{"compound": "HfCuSn", "space_group": "P6_3/mmc, hexagonal", "method": "PET-OMat-S (machine-learned potential)", "ΔEf [eV atom⁻¹]": -0.24}
{"compound": "InS", "space_group": "Pnnm, orthorhombic", "method": "BLYP", "calculated lowest direct band-gap energy E_dir [eV]": 1.724, "measured": "smallest direct gap 2.58 eV (orthorhombic, single crystal, 10 K, optical absorption)"}
{"compound": "PdSnSe4", "space_group": "C2/m, monoclinic", "system": "started as C2/m", "method": "r²SCAN+rVV10", "bulk modulus [GPa]": 44}
{"compound": "Ga13P2", "space_group": "R-3m, rhombohedral", "method": "PET-MAD-S 1.6 (machine-learned potential)", "elastic modulus C44 [GPa]": 18.18, "νH": 0.305, "polycrystalline P-wave velocity [km/s]": 4.200, "transverse elastic wave velocity in the polycrystal [km/s]": 2.226, "Debye temperature ΘD from the average sound velocity [K]": 260.8}
{"compound": "Co3Au3Sn2", "space_group": "Pm", "system": "-2% uniaxial strain along [010]", "method": "DFT-PBEsol", "a-axis lattice constant [angstrom]": 5.452, "b lattice parameter [angstrom]": 4.171, "lattice parameter c [angstrom]": 5.491, "crystallographic density Dx [g/cc]": 13.37, "⟨dNN⟩ [angstrom]": 2.593, "shortest Co–neighbor distance in the first coordination shell [angstrom]": 2.534}
{"compound": "LaScAl2O6", "space_group": "Imm2", "system": "-1.6% biaxial strain in the (001) plane", "method": "DFT (r2SCAN)", "maximum first-shell Sc–neighbour separation r_max [angstrom]": 2.185, "lattice strain Δd/d0 of the (001) planes [%]": 0.970}
{"compound": "Lu2IrCo", "space_group": "P4/mmm, tetragonal", "system": "at 10 GPa", "method": "MS-PBEl", "DOS within ~0.2 eV of EF [states/eV per atom]": 0.350, "average Fermi velocity [10⁵ m/s]": 6.579, "spin polarisation in the vicinity of the Fermi level [%]": 6.67, "largest single-site spin moment (m_max) [μB]": 1.164}
{"compound": "CoPt2Ni8", "space_group": "C2/m", "method": "DFT-PBEsol", "crystallographic density Dx [g/cc]": 12.22, "⟨dNN⟩ [angstrom]": 2.439, "a-axis lattice constant [angstrom]": 12.80, "b lattice parameter [angstrom]": 3.582, "lattice parameter c [angstrom]": 5.664, "β (conventional cell) [degrees]": 106.1}